DFT results

With hybrid DFT (HSE06), we obtain for Co1 Cr1 F6 [R-3] (on the lattice of CoWF6) a net magnetic moment of 0.62 μB per atom. With PET-OMAD-S (machine-learned potential), we obtain for Ga3AlSb4 [Amm2] (+1.2% uniaxial strain along [001]) a lowest optical phonon at the zone centre (negative if imaginary) of 42.56 cm⁻¹. Calculations on Ge1 Si7 [P-43m] (-1.2% uniaxial strain along [111]) with DFT-LDA yield a computed smallest direct gap of 0.183 eV. With DFT (r2SCAN), we obtain for Co4 Sc1 Ti1 [F-43m] a density of states within about 0.2 eV of the Fermi level of 1.052 states/eV per atom. With DFT (PBEsol), we obtain for In3 Ru1 [P4_2/mnm] (-1% biaxial strain in the (110) plane) a volume of 21.8 Å³ per atom. Calculations on Mn3Ge [I4/mmm] (+1% biaxial strain in the (100) plane) with DFT (PBEsol) (remark: not the ground state; without LO-TO splitting) yield a highest zone-center phonon frequency of 313 cm⁻¹. With DFT (PBEsol), we obtain for LiC2HO2 [P-1] (remark: without LO-TO splitting) a highest zone-center phonon frequency of 3086 cm⁻¹. With hybrid DFT (HSE06), we obtain for β-tellurium(VI) oxide (-2% biaxial strain in the (0001) plane) a volume of 11.2 Å³ per atom. When unstrained TeO3 (R-3c) is measured, the volume is 11.35 Å³/atom (diffraction). Calculations on Al1 Sn1 Zr6 [P-6m2] (on the lattice of MgZr6Sn) with hybrid DFT (HSE06) yield a computed band gap of 0.00 eV. Calculations on H2 La2 S1 Se1 [P-3m1] with DFT (r2SCAN) yield a computed band gap of 2.52 eV. Calculations on NaHClBr [Cm] (+1.5% biaxial strain in the (100) plane, other dimensions held) with HISS+SOC yield a computed smallest direct gap of 6.153 eV. With PET-OMAD-S (machine-learned potential), we obtain for Ag1 Al1 Cu2 [P4/mmm] (remark: without LO-TO splitting) a highest zone-center phonon frequency of 263 cm⁻¹. With DFT (PBEsol), we obtain for Cd3 Hg2 S1 Se4 [Imm2] a lowest optical phonon at the zone centre (negative if imaginary) of 20.74 cm⁻¹. With DFT (PBEsol), we obtain for Br6 Li1 Ru1 [R-3] (remark: not the ground state; doubtful) an elastic constant C44 of 11.42 GPa, a Poisson's ratio (Hill average) of 0.288, a longitudinal speed of sound in a polycrystal of 2.885 km/s, a transverse speed of sound in a polycrystal of 1.575 km/s and an elastic Debye temperature of 181.5 K. With DFT (PBEsol), we obtain for Hf1 N2 Zn1 [I-42d] (+1.6% biaxial strain in the (001) plane) (remark: without LO-TO splitting) a highest zone-center phonon frequency of 730 cm⁻¹. Calculations on K3AuI2 [I4/mmm] with r2SCAN+D3(BJ) yield a lowest optical phonon at the zone centre (negative if imaginary) of 20.04 cm⁻¹, a mean electronic relative permittivity of 3.107, a long-wavelength refractive index (mean over directions) of 1.763 and a birefringence (extraordinary less ordinary index) of -0.011. With DD-RSH-CAM, we obtain for Cs3PS3 [R3m] (-1.5% uniaxial strain along [1-100]) a computed band gap of 4.28 eV. Calculations on V3S3SeTe2 [Cm] with TASK yield a net magnetic moment of 0.33 μB per atom. With PET-OMAD-S (machine-learned potential), we obtain for Al1 As2 In4 Sb3 [Imm2] a lowest optical phonon at the zone centre (negative if imaginary) of 34.86 cm⁻¹, a mean lattice thermal conductivity at 300 K of 6.219 W/(m K) and a mean lattice thermal conductivity at 300 K with a single isotope of each element of 6.234 W/(m K). Calculations on B2 NiAl [Pm-3m] (-2% uniaxial strain along [110]) with EAM (force field) yield a volume of 11.3 Å³ per atom. In experiments on unstrained NiAl (Pm-3m), the volume is 11.96 Å³/atom (diffraction). Calculations on 4H-carborundum [P6_3mc] (+0.8% uniaxial strain along [11-20]) with DFT-LDA yield an energy relative to the unstrained cell of 0.932 meV/atom and a uniaxial stress, positive in tension of 3.772 GPa. With DFT (r2SCAN), we obtain for Lu1 N2 Ti1 [R-3m] (on the lattice of YTiN2) (remark: without LO-TO splitting) a highest zone-center phonon frequency of 575 cm⁻¹. With SevenNet-0 (machine-learned potential), we obtain for caesium nitrate [R32] a formation energy of -1.06 eV per atom. In experiments on CsNO3 (P31), the formation enthalpy is -506 kJ/mol (298 K). With rVV10, we obtain for 2H-tungsten(IV) selenide (+1.2% shear strain between [11-20] and [1-100]) an energy relative to the unstrained cell of 0.659 meV/atom and a shear stress of 0.817 GPa.